First-principles data

crystal	symmetry	system	method	volume per atom [Å³ per atom]	expt.
C14 Laves phase TiFe2	P63/mmc	no spin	r²SCAN	11.9	TiFe2 (P63/mmc): volume 13.00 Å³/atom (diffraction)
Tl2TiF6	No. 164	-	PBE0	17.2	-
LiMnRuO4	No. 74	-	r2SCAN+U	10.7	-
CaYNiSi2	No. 12	-	r²SCAN	19.5	-
LiZnPS4	I-4	-	r2SCAN+rVV10	19.7	volume 20.96 Å³/atom (diffraction)
B2P	R32	-	GGA-PBE	10.9	-
Cu2S	P-3m1	-	r2SCAN+rVV10	14.3	Cu2S (P43212): volume 15.02 Å³/atom (diffraction)
SrB2C6	P6/mmm	-	r²SCAN	12.5	-
titanium monosilicide (TiSi)	No. 65	-	r²SCAN	14.4	-
TlBiOF2	P4/nmm	-	r²SCAN	17.4	-
Rb4Mn3Br12	No. 12	-	r2SCAN+U+rVV10	30.8	-
KNiCuP2	P4/nmm	-	r²SCAN	18.8	-